ordered Hf$_{0.25}$Zr$_{0.25}$Ti$_{0.5}$O$_{2}$ [P2], neutral Zr antisite on the Ti site (site 2 of 2), supercell of 24 atoms; PBE; computed largest gap near E$_{F}$ 3.055 eV; computed occupied-unoccupied gap 3.055 eV
Na1 S2 Y1 [R$\bar{3}$m]; PBE0; computed largest gap near E$_{F}$ 3.950 eV; computed occupied-unoccupied gap 3.950 eV; vs observed: Na1 S2 Y1 (R-3m): band gap 4.01 eV (doped, band edge in photoluminescence excitation)
ordered Ge$_{1.5}$Si$_{1.5}$N$_{4}$ [Pm]; HSE03; computed largest gap near E$_{F}$ 4.319 eV; computed occupied-unoccupied gap 4.319 eV
Hf2Si3C5 [P3m1], neutral Si-on-C antisite (site 4 of 5), 30-atom cell; HSE06@PBE; computed largest gap near E$_{F}$ 1.554 eV; computed occupied-unoccupied gap 1.554 eV
InGaSe2 [R3m]; HSE06; computed largest gap near E$_{F}$ 1.032 eV; computed occupied-unoccupied gap 1.032 eV
C [Fd$\bar{3}$m]; LDA; computed largest gap near E$_{F}$ 4.146 eV; computed occupied-unoccupied gap 4.146 eV; vs observed: band gap 5.4 eV (diamond, 0 K)
N2 O1 Si1 Ti1 [Cc], neutral O vacancy, supercell of 30 atoms; PBE0; computed largest gap near E$_{F}$ 3.545 eV; computed occupied-unoccupied gap 3.545 eV
Ge2 In6 O9 Pt1 [Fm$\bar{3}$m], neutral Ge antisite on the In site, supercell of 36 atoms; optB88-vdW; computed largest gap near E$_{F}$ 0.920 eV; computed occupied-unoccupied gap 0.000 eV